Simulation summary

1. Sn2SSeTe2 (P2): DFT-HSE06 calculated band gap 1.14 eV
2. RbYBiH (R3m, rhombohedral): PET-OMAD-S (machine-learned potential) volume 36.1 Å³ per atom
3. Ag2Fe3Ge (R-3m, rhombohedral): DFT-PBEsol (remark: not the ground state) net moment 1.16 μB per atom
4. Re3S3SeTe2 (Cm, monoclinic): HSE06+D3(BJ) largest spin moment on one atom 0.666 μB
5. Ta3O8 (Pmma), -0.75% uniaxial strain along [010]: DFT (LDA) density of states within about 0.4 eV of the Fermi level 0.390 states/eV per atom
6. CdAl4Sb4Se (R3m, rhombohedral), uniaxial strain ∥ [11-20]: +2.4%: DFT-HSE06 mean transverse strain -0.624 %
7. RbCrTeO6 (P312, trigonal), at 5 GPa: DFT-HSE06 hole mass (harmonic mean over directions) 2.148 m_e, largest spin moment on one atom 1.171 μB
8. CsTlPdSe2 (Imm2, orthorhombic): SCAN mean electron mass 0.66 electron masses
9. YGe2 (I4/mmm): DFT-HSE06 (remark: doubtful: it includes the strain energy of another functional's geometry) energy of formation -0.38 eV per atom
10. tungsten dioxide (WO2) (R3m, rhombohedral): rev-vdW-DF2 volume 11.6 Å³ per atom [experimental value: WO2 (P21/c): volume = 11.09 Å³/atom (diffraction)]
11. C18H10Cl2O2Se2 (P21/c, monoclinic): rVV10 mean electron mass 2.02 electron masses
12. LuGa2Al4P7 (Imm2), at 0.5 GPa: DFT-PBEsol hole mass (harmonic mean over directions) 0.491 m_e
13. Ta2IrAl3 (P63/mmc, hexagonal): r2SCAN-L volume 15.3 Å³ per atom
14. CaAu2Al (P63/mmc): PBEsol+D3(BJ) (remark: doubtful: it includes the strain energy of another functional's geometry) energy of formation -0.64 eV per atom
15. La2PbZrO6 (R3, rhombohedral): r2SCANh onset of strong absorption (10 per μm) 4.269 eV, reflectance at 589 nm 14.13 %, refractive index at 589 nm 2.205, extinction coefficient at 589 nm 0.000, refractive index at 193 nm 2.805, extinction coefficient at 193 nm 1.183
16. In4AlN3Sb2 (Imm2, orthorhombic): MACE-MPA-0 (machine-learned potential) volume 21.5 Å³ per atom